Simulation summary

| Crystal | Symmetry | Case | Theory | Remark | Static permittivity | experiment |
|---|---|---|---|---|---|---|
| BaGeS2 | Pm | - | PBEsol | doubtful | 21.8 | - |
| BiCaBS4 | C2/m | - | r2SCAN | - | 28.2 | - |
| SrCa3O4 | P-43m | - | r2SCAN | - | 6.8 | - |
| M'-lutetium tantalate | P2/c | biaxially strained by -1.2% in the (100) plane | r2SCAN | - | 17.0 | unstrained LuTaO4 (M'-type fergusonite, P2/a, P2/c): static permittivity = 16.2 (ceramic, 300 K, infrared reflectivity fit) |
| BiTeF | P6_3mc | - | PBEsol | - | 31.4 | - |
| RhInF6 | R-3 | - | PBEsol | - | 5.9 | - |
| Cs2SeI4 | I4/mmm | biaxially strained by -1.5% in the (001) plane | r2SCAN+D4 | - | 6.9 | - |
| AuRb2H5 | I4mm | - | r2SCAN | - | 5.7 | - |
| RbLiCdO2 | C2/m | +3% biaxial strain in the (001) plane, other dimensions held | PBEsol | doubtful | 10.9 | - |
| MgCa2PAs | Cmc2_1 | biaxially strained by +0.8% in the (010) plane | PBEsol | - | 16.3 | - |
| SrMgC2O6 | R-3 | - | r2SCAN+D3(BJ) | - | 8.9 | - |
| TiSrSi2O7 | Cmcm | under uniaxial strain of -0.75% in the [001] direction | r2SCAN | - | 9.5 | - |